Simulation summary

TlHgSe in C2/m / DFT (r2SCAN) / ΔE$_{f}$ -0.29 eV atom⁻¹
YTiNbO6 in Pna21 / r²SCAN+U (remark: the crystal is unstable) / O$_{2}$ release energy 7.47 eV per molecule
A15 Ti$_{3}$Pd (110) surface / DFT (r2SCAN) / surface energy σ 2.18 J/m^2
Y2S in R-3m / DFT (r2SCAN) / ΔE$_{f}$ -1.48 eV atom⁻¹
SmRh$_{2}$Pt in R$\bar{3}$m / DFT (r2SCAN) / volume per atom 17.8 Å^3/atom
Ca$_{5}$Ge$_{3}$O$_{11}$ (011) surface in P$\bar{1}$ / r²SCAN+rVV10 / surface energy σ 0.98 J/m^2
Ag$_{3}$BiTe$_{4}$ (111) surface in C2/m / r²SCAN+rVV10 / work function Φ 4.59 eV
Cu$_{16}$Cd$_{8}$TiSn$_{7}$Te$_{32}$ in I$\bar{4}$2m / DFT (r2SCAN) / ΔE$_{f}$ -0.29 eV atom⁻¹
Ba$_{4}$IrO$_{6}$ in R$\bar{3}$c / hybrid DFT (HSE06) / theoretical minimum direct band gap 1.56 eV
Fe$_{2}$O(BO$_{3}$) warwickite in P2$_{1}$/c / r²SCAN+U / volume per atom 10.0 Å^3/atom [expt.: volume 9.83 Å³/atom (diffraction)]
chalcopyrite-type ZnSiP$_{2}$ / HSE06 with spin-orbit coupling where it matters, averaged at 300 K, over all directions / average hole effective mass (HSE06) 0.47 m0 [expt.: hole mass 0.4 m_e]
PbTa$_{2}$O$_{6}$ in Pnma / hybrid DFT (HSE06) / theoretical E$_{g}$ 3.90 eV
Y$_{3}$BiS$_{6}$ (10$\bar{1}$) surface in P2$_{1}$/m / DFT (r2SCAN) / surface energy σ 0.47 J/m^2
LaRu$_{2}$Al$_{2}$B in P4/mmm / DFT (r2SCAN) / shear modulus 99 GPa / Young's modulus of elasticity 240 GPa
Zr5Ge2Te2 in Cmce, (100) surface / r²SCAN+rVV10 / surface energy σ 0.66 J/m^2
Co$_{2}$RuSn in Fm$\bar{3}$m / DFT (r2SCAN) / density 10.04 g/cm³ / energy relative to the most stable decomposition products 196 meV/atom / E$_{coh}$ 4.62 eV atom⁻¹ / electronic density of states at the Fermi level N(E$_{F}$) 0.56 per eV per atom